In the lab, CdO (phase not stated) shows a band gap of 0.84 eV (low-temperature data where available). We ran AK13 on CdO [P63mc, #186] and found that its calculated largest energy gap near the Fermi level is 1.038 eV and its calculated energy gap between occupied and unoccupied states is 1.038 eV.
We ran DFT (r2SCAN) on the point defect Cl_O (site 1 of 3) in a sheet of SnI2O6F2 (sublattice concentration 1/18) (remark: doubtful) and found that its calculated largest energy gap near the Fermi level is 1.445 eV.
When Au substituting for Cd (site 1 of 2) in Cd2Zn5S7 [Cm] (1 in 4) is calculated with hybrid DFT (HSE06), the calculated largest energy gap near the Fermi level is 2.100 eV and the calculated energy gap between occupied and unoccupied states is 0.000 eV.
We ran hybrid DFT (HSE06) on LiFeTi2O6 [R3, #146] (remark: not the ground state) and found that its calculated largest energy gap near the Fermi level is 3.666 eV, its calculated energy gap between occupied and unoccupied states is 3.666 eV and its largest on-site spin moment is 4.161 μ_B.
When the point defect Bi_Se in KAcSeTe [R3m, #160] (sublattice concentration 1/7) is calculated with hybrid DFT (HSE06), the calculated largest energy gap near the Fermi level is 1.149 eV, the calculated energy gap between occupied and unoccupied states is 0.830 eV, the net magnetic moment of the simulation cell (spin only) is 1 μ_B and the largest on-site spin moment is 0.356 μ_B.
When the point defect Ga_i (q = 0) in Ga2Al3BAs6 [Cm, #8] (supercell of 72 atoms) is calculated with N12 (remark: doubtful), the calculated largest energy gap near the Fermi level is 0.334 eV.
When the point defect V_S (q = 0) (site 1 of 5) in ordered Mg0.2Hg0.4Zn0.4S [R3m, #160] (supercell of 30 atoms) is calculated with r²SCAN0, the calculated largest energy gap near the Fermi level is 2.031 eV and the calculated energy gap between occupied and unoccupied states is 2.031 eV.
We ran HISS on the point defect Sn_Bi in SrAgBiSe3 [P21/m, #11] (sublattice concentration 1/4) and found that its calculated largest energy gap near the Fermi level is 0.705 eV, its calculated energy gap between occupied and unoccupied states is 0.443 eV, its net magnetic moment of the simulation cell (spin only) is 1 μ_B and its largest on-site spin moment is 0.209 μ_B.
As measured, Ga2Se3 (Cc) has a band gap of 1.98 eV (β, 300 K, indirect, optical absorption). We ran hybrid DFT (HSE06) on beta-Ga2Se3 [Cc, #9] and found that its calculated largest energy gap near the Fermi level is 2.095 eV and its calculated energy gap between occupied and unoccupied states is 2.095 eV.
In the lab, CuIn0.75Al0.25Se2 (alloy, I-42d) shows a band gap of 1.25 eV (film, long-wavelength edge of solar-cell quantum efficiency). We ran PBEsol+D3(BJ) on the point defect Ge_In (site 3 of 3) in ordered CuIn0.75Al0.25Se2 [P1, #1] (sublattice concentration 1/6) and found that its calculated largest energy gap near the Fermi level is 0.320 eV and its calculated energy gap between occupied and unoccupied states is 0.000 eV.
When VMn2Se3 [Pm, #6] is calculated with r²SCAN+rVV10 (remark: doubtful: it relaxed to a cell whose proportions differ from the given one's by over 8%), the calculated largest energy gap near the Fermi level is 0.499 eV and the calculated energy gap between occupied and unoccupied states is 0.294 eV.
Experimentally, undoped RuAl2 (Fddd) has a band gap of 0.3 eV (polycrystal, 95% dense, Arrhenius fit of resistivity above 500 K). We ran hybrid DFT (HSE06) on the point defect Tl_Al in C54 RuAl2 (with 6.25% thallium) and found that its calculated largest energy gap near the Fermi level is 0.557 eV and its calculated energy gap between occupied and unoccupied states is 0.557 eV.
In the lab, HInO2 (Pmn21) shows an optical gap of 3.7 eV (at an unstated temperature, by diffuse reflectance, on a powder). We ran HISS on the point defect Pb_In in HInO2 [P213, #198] (sublattice concentration 1/8) (remark: doubtful) and found that its calculated largest energy gap near the Fermi level is 1.840 eV.
Experimentally, undoped KNb3O8 (Cmcm) has an optical gap of 3.06 eV (solid-state synthesis, photocatalyst powder). When the point defect S_O (site 4 of 5) in KNb3O8 [Cmcm, #63] (with 6.25% sulfur) is calculated with DFT-PBEsol, the calculated largest energy gap near the Fermi level is 1.676 eV and the calculated energy gap between occupied and unoccupied states is 1.676 eV.
When Sr6SeTe5 [C2/m, #12] is calculated with evGW0@r²SCAN, the calculated largest energy gap near the Fermi level is 3.011 eV and the calculated energy gap between occupied and unoccupied states is 3.011 eV.
We ran hybrid DFT (HSE06) on the point defect Ba_Sr (9-fold site) in SrGe2 [Pnma, #62] (sublattice concentration 1/8) and found that its calculated largest energy gap near the Fermi level is 0.857 eV and its calculated energy gap between occupied and unoccupied states is 0.857 eV.